Calculations on Zn2HgCd3Te6 (P3m1, No. 156) (at 0.5 GPa) with DFT-PBEsol (remark: without LO-TO splitting) yield a highest optical phonon frequency at Γ of 190 cm-1.
With DFT-PBEsol, we obtain for In5Mg3Ir4 (P-43m, No. 215) (remark: without LO-TO splitting) a highest optical phonon frequency at Γ of 252 cm-1.
With DFT-PBEsol, we obtain for Ba4SeTe3 (Pmmm, No. 47) (-0.8% biaxial strain in the (001) plane) (remark: without LO-TO splitting) a highest optical phonon frequency at Γ of 121 cm-1.
With DFT-PBEsol, we obtain for AlInNi2Pt2Ti2 (P-4m2, No. 115) (at 3 GPa) (remark: without LO-TO splitting) a highest optical phonon frequency at Γ of 339 cm-1.
With DFT-PBEsol, we obtain for AcHgO6I (P312) (+3% biaxial strain in the (0001) plane, other dimensions held) (remark: without LO-TO splitting) a highest optical phonon frequency at Γ of 648 cm-1.
Calculations on chalcopyrite silver gallium selenide (I-42d, No. 122) (+0.8% uniaxial strain along [110]) with PET-OMAD-S+D3(BJ) (machine-learned potential) (remark: without LO-TO splitting) yield a highest optical phonon frequency at Γ of 247 cm-1. Experimentally, unstrained AgGaSe2 (I-42d) has a highest zone-centre phonon of 254.8 cm⁻¹ (Raman scattering).
Calculations on Ti3S3Se2Te (R3) with DFT (LDA) (remark: without LO-TO splitting) yield a highest optical phonon frequency at Γ of 376 cm-1.
With DFT-PBEsol, we obtain for NbYSe4 (I41/a, No. 88) (remark: without LO-TO splitting) a highest optical phonon frequency at Γ of 293 cm-1.